Calculations on amorphous B2Hf2O7 in contact with GaN with r²SCAN (remark: a learned potential made the glass) yield a gate insulator density ρ_ins of 5.60 g cm⁻³ and a high-frequency dielectric constant of the insulator of 3.05.

Calculations on the Cd0.6875Zn0.3125Se/Zn0.5Cd0.4375Mg0.0625Se heterojunction (substrate: ZnTe(001)) with HSE06 with spin–orbit coupling yield a CBO (second layer relative to the first layer) of 0.191 eV, a VBO (first layer relative to the second layer) of -0.00787 eV, a calculated energy gap of the first layer of 1.48 eV and a calculated energy gap of the second layer of 1.67 eV.

Calculations on K3P(10-10) with a hexagonal GaN(11-20) overlayer with r2SCAN+rVV10 yield a work per unit area to separate the interface into two free surfaces of 0.763 J/m2, a shortest interatomic distance across the interface of 2.43 Å and an interface dipole (ID) of 2.22 eV.

Calculations on P-31m PbSb2O6(10-12) on I-4 ZnGa2S4(100) with r2SCAN+rVV10 yield a work per unit area to separate the interface into two free surfaces of 0.779 J/m2, a shortest interatomic distance across the interface of 1.88 Å and an interface dipole (ID) of -0.693 eV.

Calculations on Ba on top of BeTe(110) with r2SCAN with HSE06 band edges (remark: this method failed a lab check: a barrier's change between two contacts on one III–V crystal; this method failed a lab check: a barrier's change between two nitrides or other such compounds on Si or Ge) yield a φ_Bn of 0.984 eV and a φ_Bp of 1.42 eV.

With r²SCAN, we obtain for CaSnO3 in Pnma (partner: Ag(111)) a work of adhesion at the interface with Ag(111) calculated with the r2SCAN functional of 0.63 J/m2, a ratio of work of adhesion to work of cohesion for the interface with Ag(111) (DFT-r2SCAN) of 0.35 and an interfacial energy with Ag(111) (r2SCAN) of 1.72 J/m2.

Calculations on Cu2ZnSnS4 in I-4 with r²SCAN yield a high-frequency dielectric constant ε_∞ (r2SCAN) of 9.28. In experiments on it, the electronic permittivity is 7.2 (room-temperature ellipsometry).

With HSE06 with r2SCAN's spin-orbit shift, we obtain for In2Se3-tet on ZrSSe a calculated energy gap of the bottom layer of 1.38 eV and a calculated energy gap of the top layer of 1.50 eV.

Calculations on Ca4Au3Pb in P4/mmm with GGA-PBEsol yield a bulk modulus B of 52 GPa.

With r2SCAN+rVV10, we obtain for the Cr(110)/scheelite-structured CaWO4(001) interface an interface spacing of 1.61 Å.

Calculations on Sr3Ta4O12 in Im-3 with r²SCAN yield a formation energy from the elements of -3.23 eV per atom.

With r2SCAN with HSE06 band edges, we obtain for PtGe on Ge(110) a φ_Bn of 0.682 eV and a φ_Bp of -0.0293 eV.

With r²SCAN, we obtain for Cu2Mg11S12 in P-3m1 a shear elastic modulus of 48 GPa and a Young's modulus of 120 GPa.

Calculations on Ta4CN in P-3m1 with r2SCAN+rVV10 yield a theoretical density of 15.39 g cm⁻³, a signed distance to the hull of all other phases (positive above) of 52 meV atom⁻¹, a cohesive energy of the solid of 8.49 eV per atom and a density of states at the Fermi energy of 0.37 per eV per atom.

With r2SCAN+rVV10, we obtain for P-3m1 MgCl2(0001) on R-3m NiCl2(0001) a work per unit area to separate the interface into two free surfaces of 0.230 J/m2, a shortest interatomic distance across the interface of 3.72 Å and an interface dipole (ID) of 0.0150 eV.

Calculations on PbI2(0001) with a Pt(111) overlayer with r2SCAN+rVV10 yield a shortest interatomic distance across the interface of 2.74 Å and an interface dipole (ID) of 1.19 eV.

Calculations on the In0.3125Ga0.6875As0.6875P0.3125/Ga0.5625Al0.4375As heterojunction (substrate: GaAs(001)) with HSE06 with spin–orbit coupling yield a CBO (second layer relative to the first layer) of 0.456 eV, a VBO (first layer relative to the second layer) of 0.215 eV, a calculated energy gap of the first layer of 1.24 eV and a calculated energy gap of the second layer of 1.92 eV.

Calculations on BAs(110) with an YGe3(010) overlayer, coincidence cell 3 with r2SCAN+rVV10 (remark: this method failed a lab check: work of separation) yield a work per unit area to separate the interface into two free surfaces of 1.88 J/m2.

Calculations on Pt2B(10-10)/AlN(10-10) with r2SCAN+rVV10 with HSE06 band edges (remark: this method failed a lab check: a barrier's change between two metals on one substrate) yield a φ_Bn of 3.12 eV and a φ_Bp of 2.53 eV.

With r2SCAN+rVV10 with HSE06 band edges, we obtain for ScAl3N4(010) [wurtzite (11-20)] deposited on AlN(11-20) a VBO (film relative to the substrate) of -0.00118 eV and a CBO (film relative to the substrate) of -0.606 eV.

With r2SCAN+rVV10, we obtain for NbP(101) with a WC(11-20) overlayer a work per unit area to separate the interface into two free surfaces of 3.65 J/m2, a shortest interatomic distance across the interface of 1.78 Å and a work function of the film minus that of the substrate of 0.163 eV.

Calculations on cubic GaN(110) with a RuAl(100) overlayer, coincidence cell 2 with r2SCAN+rVV10 yield a shortest interatomic distance across the interface of 1.93 Å and an interface dipole (ID) of -0.133 eV.

With r²SCAN, we obtain for Sc6Ga2C in Fm-3m (partner: GaN(10-10)) a W_ad on GaN(10−10) (r2SCAN) of 2.63 J/m2, a W_ad/W_coh on GaN(10−10) (r2SCAN) of 1.07 and an interface energy with GaN(10−10) (r2SCAN) of 0.47 J/m2.

Calculations on Cu on Ge(111) with r²SCAN yield a specific interface energy γ_i of 0.876 J/m2.